MACE-MPA-0 (machine-learned potential) gives HfSeH2 (R3m) (-1.5% biaxial strain in the (0001) plane) a mean atomic volume of 11.5 Å³ per atom.
PBEsol predicts that monoclinic K2CoF2Br2 (C2/m) ((001) biaxial strain, ε = +1%) (remark: doubtful: the cell isn't fully relaxed) has a mean atomic volume of 22.3 Å³ per atom.
r2SCAN+SOC predicts that rhombohedral LaAgZn2 (R-3m) has a mean atomic volume of 21.8 Å³ per atom.
HSE06 gives trigonal Mg6Ir2Cu (P-3m1) a mean atomic volume of 16.5 Å³ per atom.
HSEsol gives monoclinic ordered CaZnSi0.5Ge0.5 (C2/m) a mean atomic volume of 21.0 Å³ per atom.
HSE06 predicts that B2 CoHf (Pm-3m) has a mean atomic volume of 16.5 Å³ per atom. Experimentally, it has a volume of 15.84 Å³/atom (diffraction).
HSE06 predicts that TiNiAl2 (Cmcm) has a mean atomic volume of 14.2 Å³ per atom.
LDA gives orthorhombic TiNbGe4 (F222) a mean atomic volume of 15.3 Å³ per atom.
PBEsol gives CdHg3SeTe3 (R3m) a mean atomic volume of 32.9 Å³ per atom.
rev-vdW-DF2 predicts that cubic Mg2LaAg (F-43m) has a mean atomic volume of 25.0 Å³ per atom.
vdW-DF gives Fe2NiPb (F-43m) a mean atomic volume of 15.7 Å³ per atom.
PET-OMAD-S (machine-learned potential) predicts that orthorhombic Ta2O5 (Pmmn) ([010] axis strained uniaxially by -1.5%) has a mean atomic volume of 13.7 Å³ per atom. When unstrained Ta2O5 (Pmmm) is measured, the volume is 12.73 Å³/atom (diffraction).
BEEF-vdW predicts that monoclinic NbWTe4 (P2/m) has a mean atomic volume of 27.7 Å³ per atom.
optPBE-vdW gives orthorhombic ordered AlP0.75As0.25 (Amm2) a mean atomic volume of 21.6 Å³ per atom.
PBEsol+D3(BJ) gives orthorhombic CsPSSe2 (Immm) (remark: doubtful: it relaxed to a cell whose proportions differ from the given one's by over 8%) a mean atomic volume of 27.7 Å³ per atom.
PET-MAD-S 1.6+D3(BJ) (machine-learned potential) gives tetragonal AlSb (P42/mnm) a mean atomic volume of 30.4 Å³ per atom. Measurements on AlSb (F-43m) find a volume of 28.86 Å³/atom (diffraction).
r2SCAN+D3(BJ) predicts that trigonal ZrTiPtS6 (P3m1) has a mean atomic volume of 20.2 Å³ per atom.
r²SCAN gives tetragonal CsCd4P2As (P4/mmm) a mean atomic volume of 27.0 Å³ per atom.
HSE06+D3(BJ) predicts that SiGeS2 (Cm) has a mean atomic volume of 22.2 Å³ per atom.
GFN1-xTB (tight binding) gives orthorhombic ordered In0.8Ga0.2P0.8Sb0.2 (Imm2) (under an applied pressure of 4.5 GPa) a mean atomic volume of 25.3 Å³ per atom.
HISS gives rhombohedral ordered CdS0.25Se0.75 (R3m) a mean atomic volume of 27.6 Å³ per atom.
mBEEF gives tetragonal MoFe2GaN (P4/mmm) a mean atomic volume of 11.7 Å³ per atom.
rev-vdW-DF2 gives SiP (R-3m) a mean atomic volume of 20.4 Å³ per atom. In the lab, SiP (Cmc21) shows a volume of 20.64 Å³/atom (293 K, diffraction).
r²SCAN gives CaNiSi3 (I4mm) a mean atomic volume of 15.9 Å³ per atom.
rVV10 gives BTe (P-3m1) a mean atomic volume of 21.5 Å³ per atom.
HSE06 predicts that RbK2F3 (Immm) has a mean atomic volume of 21.7 Å³ per atom.
PBEsol predicts that tetragonal HgZrPd (P4/nmm) has a mean atomic volume of 19.0 Å³ per atom.
r²SCAN predicts that monoclinic Pd5Sn (C2/m) has a mean atomic volume of 15.6 Å³ per atom.
LAK predicts that trigonal ScLaAl2Si2 (P-3m1) has a mean atomic volume of 20.7 Å³ per atom.
HSE06 gives monoclinic ordered In0.2Ga0.4Al0.4P0.6Sb0.4 (Cm) a mean atomic volume of 24.5 Å³ per atom.
PET-MAD-S 1.6 (machine-learned potential) gives rhombohedral ordered Cd0.4Hg0.4Zn0.2Se (R3m) a mean atomic volume of 28.0 Å³ per atom.
LDA gives tetragonal YRhNiB2C (I-4m2) a mean atomic volume of 11.1 Å³ per atom.